{"formula": "(110) Mn6Fe7 surface", "sg": "No. 2", "xc": "r2SCAN meta-GGA", "specific surface energy [J/m^2]": 2.31}
{"formula": "YInSe3", "sg": "No. 160", "xc": "r2SCAN meta-GGA", "V/N [Å³ per atom]": 29.5}
{"formula": "Sr7MgAl16Si16O64", "sg": "No. 1", "xc": "r2SCAN meta-GGA", "mass density [g/cm3]": 3.02, "energy relative to the most stable decomposition products [meV atom⁻¹]": 23, "cohesive energy (E_coh) [eV atom⁻¹]": 6.39}
{"formula": "Li3LaP2", "sg": "No. 164", "case": "gap: G0W0, wavelength: 589, thickness: 500", "xc": "r²SCAN with independent particles and G0W0's gap, at long wavelengths", "static refractive index in the independent-particle approximation": 3.11, "IPA birefringence Δn(0) in the static limit": 0.015}
{"formula": "WTe3O12", "sg": "No. 167", "xc": "HSE06 hybrid DFT", "mass density [g/cm3]": 6.63, "energy relative to the most stable decomposition products [meV atom⁻¹]": 16}
{"formula": "ZnZrN2", "sg": "I41/amd", "xc": "HSE06 hybrid DFT", "calculated electronic band gap [eV]": 1.79}
{"formula": "MgMnGeO4", "sg": "Pnma", "xc": "r²SCAN+U", "highest magnetic moment on any atom [μB]": 4.24, "saturation magnetic polarisation Js [T]": 0.00, "energy of the lowest non-ferromagnetic order relative to the ferromagnetic state [meV per magnetic atom]": -15}
{"formula": "Ag2GeSe2S", "sg": "No. 36", "case": "Zn in an interstitial position", "xc": "the study of a defect (r²SCAN+rVV10, against HSE06's band edges)", "defect formation energy at mid-gap under the most favorable growth conditions [eV]": 1.51, "formation energy of the interstitial with the Fermi level at midgap, referenced to the pure element [eV]": 0.11}
{"formula": "Cd5Te4Se", "sg": "No. 82", "xc": "DD-RSH-CAM with spin-orbit coupling", "calculated energy by which the lowest direct gap exceeds the band gap with the DD-RSH-CAM functional [eV]": 0.00}
{"formula": "Zr2Ga2AlC4", "sg": "No. 194", "xc": "r2SCAN meta-GGA", "net magnetic moment μ [μB/atom]": 0.00}
{"formula": "In5Bi3", "sg": "No. 140", "xc": "DFT (PBEsol)", "G-modulus [GPa]": 6, "elastic modulus (E) [GPa]": 18}
{"formula": "α-molybdenum monoboride", "xc": "r2SCAN meta-GGA", "G-modulus [GPa]": 217, "elastic modulus (E) [GPa]": 533, "lab value": "Young's modulus = 345 GPa (α, 298 K)"}
{"formula": "Sn8Ge(SCN)7NSF8", "sg": "Cm", "xc": "HSE06+D3", "calculated Eg (with SOC) [eV]": 2.61, "mass density [g/cm3]": 3.45, "energy relative to the most stable decomposition products [meV atom⁻¹]": 341}
{"formula": "UCrC2", "sg": "Pnma", "xc": "r2SCAN meta-GGA", "mass density [g/cm3]": 11.12, "energy relative to the most stable decomposition products [meV atom⁻¹]": 16, "cohesive energy (E_coh) [eV atom⁻¹]": 6.25, "DOS at the Fermi level [per eV per atom]": 0.42}
{"formula": "BaAg3Sb2", "sg": "No. 12", "xc": "r²SCAN+rVV10", "elongation of the equilibrium crystal habit": 1.08, "equilibrium morphology flatness": 1.14, "Wulff area fraction of the main facet family [%]": 18, "surface energy weighted by Wulff facet area fractions [J/m^2]": 0.69, "formation energy at a particle size of 5 nm [eV atom⁻¹]": -0.318, "degree of sphericity of the equilibrium crystal habit": 0.94}
{"formula": "HfMoN2", "sg": "Pmmn", "xc": "r2SCAN meta-GGA", "bulk modulus B0 [GPa]": 319}
{"formula": "Na2CaSi4", "sg": "R-3m", "xc": "r2SCAN meta-GGA", "net magnetic moment μ [μB/atom]": 0.00}
{"formula": "In3AlO6", "sg": "No. 206", "xc": "r2SCAN meta-GGA", "surface energy weighted by Wulff facet area fractions [J/m^2]": 1.012, "Wulff area fraction of the main facet family [%]": 96, "equilibrium morphology flatness": 1, "elongation of the equilibrium crystal habit": 1, "degree of sphericity of the equilibrium crystal habit": 0.86, "formation energy at a particle size of 5 nm [eV atom⁻¹]": -2.041}
{"formula": "HgP2", "sg": "No. 96", "xc": "r2SCAN meta-GGA", "mass density [g/cm3]": 6.31, "cohesive energy (E_coh) [eV atom⁻¹]": 2.42}
{"formula": "LiLa2MoO6", "sg": "P21/c", "xc": "r2SCAN meta-GGA", "V/N [Å³ per atom]": 12.5, "lab value": "volume = 12.54 Å³/atom (295 K, diffraction)"}
{"formula": "ReTe2", "sg": "P-1", "case": "interstitial C", "xc": "the study of a defect (r²SCAN+rVV10, against HSE06's band edges)", "defect formation energy at mid-gap under the most favorable growth conditions [eV]": 3.18, "formation energy of the interstitial with the Fermi level at midgap, referenced to the pure element [eV]": 2.87}
{"formula": "CrB-type HfAl", "sg": "No. 63", "xc": "r²SCAN+rVV10", "V/N [Å³ per atom]": 18.6}
{"formula": "Sr4GeN4", "sg": "No. 15", "xc": "HSE06 hybrid DFT", "calculated electronic band gap [eV]": 1.98}
{"formula": "Sr14Nb6O29", "sg": "No. 1", "xc": "HSE06 hybrid DFT", "calculated lowest direct bandgap [eV]": 5.23, "mass density [g/cm3]": 5.14, "energy relative to the most stable decomposition products [meV atom⁻¹]": 17}
{"formula": "Ni6GaTe2", "sg": "No. 119", "xc": "r2SCAN meta-GGA", "ΔEf [eV atom⁻¹]": -0.14}
{"formula": "chalcopyrite silver gallium telluride", "xc": "HSE06 hybrid DFT", "calculated lowest direct bandgap [eV]": 1.19, "calculated Eg (with SOC) [eV]": 0.97, "mass density [g/cm3]": 5.82, "energy relative to the most stable decomposition products [meV atom⁻¹]": -61, "lab value": "band gap = 1.32 eV (chalcopyrite, 298 K, direct), band gap = 1.32 eV, density = 6.05 g/cm³ (chalcopyrite, X-ray)"}
{"formula": "Cd3ZnSe4", "sg": "P-43m", "xc": "HISS", "calculated HISS band gap [eV]": 2.08, "calculated difference between the lowest direct and fundamental band gaps (E_dir − Eg) in HISS [eV]": 0.00}
{"formula": "Mg3Nb2O8", "sg": "No. 15", "xc": "a fit to the RPA's screening (on r²SCAN's bands)", "inverse screening length μ [Å⁻¹]": 1.42}
{"formula": "LiCuIn2S4", "sg": "I-4", "xc": "r2SCAN meta-GGA", "calculated electronic band gap [eV]": 1.14}
{"formula": "Cs2Au3Bi5", "sg": "Ibam", "case": "neutral Bi vacancy", "xc": "r²SCAN+rVV10", "vacancy-induced change in total magnetic moment [μB]": 0.00}
{"formula": "(011) Sc3Se surface", "sg": "No. 62", "xc": "r2SCAN meta-GGA", "work function Φ [eV]": 2.75}
{"formula": "(131) Ti6C5 surface", "sg": "No. 12", "xc": "the study of adsorption in HSE06+D4 (starting from r²SCAN's structures)", "O adsorption energy (HSE06+D4) [eV]": -3.16}